Simulation summary

Crystal; Space group; Case; expt.; Theory; Remark; Calculated bandgap energy [eV]
Hf3TeS2H3Br3; Cm; -; -; MN12-L; -; 2.22
Cu3CdO4; No. 160; -; -; DFT-HSE06; -; 0.00
CsH2As; C2; -; -; HISS+SOC; -; 2.55
AlNaTe2; No. 166; -; -; DFT-HSE06; -; 0.88
Cd2Ca3; No. 164; -; -; DFT-HSE06; -; 0.00
ordered K0.5Rb0.5IO3; No. 6; -; -; DFT-HSE06; -; 3.70
ordered Zn0.2Cd0.8Se; No. 82; -; -; DFT-PBEsol; -; 0.59
ordered In0.5Al0.5As0.5Sb0.5; No. 59; -; -; r2SCAN-L; -; 0.00
ordered BaAgAs0.5Sb0.5; No. 187; -; -; DFT-HSE06; -; 0.37
Pb2La4Ca2ON; No. 139; -; -; DFT-PBEsol; -; 0.00
In4NP3; No. 160; +3% (0001) biaxial strain, out-of-plane dimension fixed; -; DFT-HSE06; -; 0.00
Li2GeMoN4; No. 82; (001)-plane biaxial strain: +1%; -; DFT-PBEsol; -; 1.60
GaAgZr; No. 194; -; -; DFT-r2SCAN; -; 0.00
Pb2MgS2Se; No. 139; at 8 GPa; -; DFT-r2SCAN; -; 1.14
ordered Mg0.4Zn0.6Se0.8Te0.2; No. 44; at 8 GPa; -; TPSSh; -; 2.47
ditungsten boride; No. 140; -; band gap 0 eV (a metal, no gap); DFT (LDA); -; 0.00
Sn2ZrSe6; No. 148; -; -; HSE06+D3(BJ); -; 0.56
ordered Mg0.5Cd0.25Zn0.25Te; No. 8; -1.5% strain applied along the [010] axis; -; SCAN; -; 1.74
Cd2MgS3; No. 164; -1.5% (0001) biaxial strain, out-of-plane dimension fixed; -; DFT-HSE06; -; 1.89
tin(II) telluride; No. 62; (100)-plane biaxial strain: -1%; SnTe (phase not stated): band gap 0.3 eV (8e+20 carriers per cm³, 4.2 K, p-type, tunnelling); DFT (LDA); -; 0.00
bismuth dioxide; No. 15; uniaxial [100] strain of -2.4%, laterally clamped; unstrained BiO2 (C2/c): optical gap 2.0 eV (at an unstated temperature); DD-RSH-CAM; -; 2.98
AlTi3Zr2; No. 166; -; -; r2SCAN+SOC; -; 0.00
BSeCl; No. 38; -; -; HSE06+D3; -; 2.95
TaHf3S6Se2; No. 12; -; -; DFT (LDA); -; 0.00
cubic zinc peroxide; -; +1% (110) biaxial strain, out-of-plane dimension fixed; ZnO2 (Pa-3): band gap 4.5 eV (nanostructure, optical measurement); DD-r2SCANH; doubtful: the k-points may have missed a band edge, or a crossing of bands; 5.70
TaHf2Se4Te2; No. 12; -; -; HISS; -; 0.00
Cs2GeF2Cl4; No. 139; (001)-plane biaxial strain: +3%; -; DFT (LDA); -; 3.10
ordered In0.5Al0.5P0.25As0.75; No. 160; -; -; DFT-HSE06; -; 1.27
CdZn2Se2Te; No. 36; -; -; optB86b-vdW; -; 0.85
AlGa2AsTe3; No. 8; -; -; r2SCAN+SOC; -; 0.32
PbPtHf; No. 216; in the unit cell of HfNiPb; -; DFT-HSE06; -; 1.20
CdBe4SSe4; No. 44; -; -; DFT-HSE06; -; 3.61